PtHfSi4 (space group Amm2), at a pressure of 4 GPa; r2SCAN+rVV10; cell volume per atom 15 Å^3/atom
cubic perovskite KBiO3 (space group Pm-3m); MACE-MPA-0 (machine-learned potential); cell volume per atom 16 Å^3/atom
Zr3CaSr2O9 (space group P4/mmm), at a pressure of 4.5 GPa; PBEsol; cell volume per atom 14 Å^3/atom
HgSiBi2 (space group P3m1), at a pressure of 6 GPa; PBEsol; cell volume per atom 30 Å^3/atom
HgI (space group Fm-3m); r2SCAN+D3(BJ) (remark: doubtful); cell volume per atom 33 Å^3/atom [measured: HgI (I4/mmm): volume 34.92 Å³/atom (150 K, diffraction)]
MoTiN (space group I-4m2); PET-MAD-S 1.6 (machine-learned potential); cell volume per atom 12 Å^3/atom
In5Al2N7 (space group R-3m); PBE; cell volume per atom 12 Å^3/atom
SnC2O6 (space group C2); SevenNet-0 (machine-learned potential); cell volume per atom 10 Å^3/atom
NiIrGeSi (space group Pmc21); PET-OMat-S (machine-learned potential); cell volume per atom 14 Å^3/atom
NiFe7 (space group P4/mmm); PBE; cell volume per atom 12 Å^3/atom
Zr5SrBa4O15 (space group Cmmm); rigid-ion Morse (force field); cell volume per atom 15 Å^3/atom
AlGaSc2O6 (space group R3); PBEsol; cell volume per atom 10 Å^3/atom
Al4SbPAs2 (space group Pm); PET-OMat-S (machine-learned potential); cell volume per atom 24 Å^3/atom
Sn3HfS7Se (space group P3m1), at a pressure of 1.5 GPa; SevenNet-0+D3(BJ) (machine-learned potential); cell volume per atom 21 Å^3/atom
famatinite (Cu3SbS4); PET-OMAD-S (machine-learned potential); cell volume per atom 19 Å^3/atom [measured: volume 19.55 Å³/atom (diffraction)]
SnGeSeTe (space group Pmm2), biaxial ε∥ = +1.5%, (001) plane; PBEsol; cell volume per atom 28 Å^3/atom
Ru2AsS (space group Pmm2); SevenNet-0 (machine-learned potential) (remark: doubtful: it relaxed to a cell whose proportions differ from the given one's by over 8%); cell volume per atom 15 Å^3/atom
rhombohedral moly disulfide, biaxial ε∥ = -0.75%, (0001) plane; LDA; cell volume per atom 17 Å^3/atom [measured: unstrained MoS2 (R3m): volume 17.68 Å³/atom (diffraction)]
PbSi5N8 (space group R-3m); SevenNet-l3i5 (machine-learned potential); cell volume per atom 10 Å^3/atom
CdMgTe2 (space group P3m1); LDA; cell volume per atom 33 Å^3/atom
CrCa3N3 (space group P63/m), at a pressure of 5 GPa; PBE; cell volume per atom 16 Å^3/atom [measured: CrCa3N3 (Cmcm) at ambient pressure: volume 15.72 Å³/atom (diffraction)]
rock-salt barium monosulfide; MACE-MPA-0 (machine-learned potential); cell volume per atom 34 Å^3/atom [measured: volume 32.58 Å³/atom (diffraction)]
SnTiZr2S8 (space group C2/m), biaxial ε∥ = +0.8%, (100) plane; PBE; cell volume per atom 24 Å^3/atom
PdSe (palladium monoselenide) (space group P42/m), biaxial ε∥ = +1.5%, (001) plane; PET-OMAD-S (machine-learned potential); cell volume per atom 20 Å^3/atom [measured: unstrained PdSe (P42/mbc): volume 19.50 Å³/atom (153 K, diffraction)]